{"compound": "Sn", "space_group": "P63/mmc", "method": "GFN1-xTB (tight binding)", "second-order elastic constant C44 [GPa]": 17.06, "ν (Hill average)": 0.353, "empirically estimated Vickers hardness [GPa]": 2.859, "polycrystalline longitudinal elastic wave velocity v_l [km s⁻¹]": 3.820, "transverse elastic wave velocity in the polycrystal [km s⁻¹]": 1.820, "elastic Debye temperature θ_D [K]": 187.2, "measured": "Sn (I41/amd): transverse speed of sound 1.67 km/s (polycrystal, 295 K); Sn (body-centred tetragonal, I41/amd): Knoop hardness 7 kgf/mm², or 0.069 GPa; Sn (metallic, I41/amd): Debye temperature 200 K; Sn (phase not stated): longitudinal speed of sound 3.32 km/s (plate (bulk) velocity); Sn (tetragonal, I41/amd): Poisson's ratio 0.33 (298 K)"}
{"compound": "L10 PdPt", "method": "r2SCAN", "second-order elastic constant C13 [GPa]": 202.6, "second-order elastic constant C33 [GPa]": 281.8, "second-order elastic constant C44 [GPa]": 71.25, "ν (Hill average)": 0.384, "polycrystalline longitudinal elastic wave velocity v_l [km s⁻¹]": 4.322, "transverse elastic wave velocity in the polycrystal [km s⁻¹]": 1.879}
{"compound": "InSbSeTe2", "system": "sheet", "method": "PBE", "average nearest-neighbor distance ⟨d_NN⟩ [Å]": 2.821, "thickness between the outermost atoms [Å]": 7.605, "a [Å]": 4.206, "unit-cell parameter b [Å]": 7.412, "mean bond length between the In site and its 6 nearest neighbours [Å]": 3.092}
{"compound": "B2 CoGa", "space_group": "Pm-3m", "method": "PET-OMat-S (machine-learned potential)", "B_0 [GPa]": 171}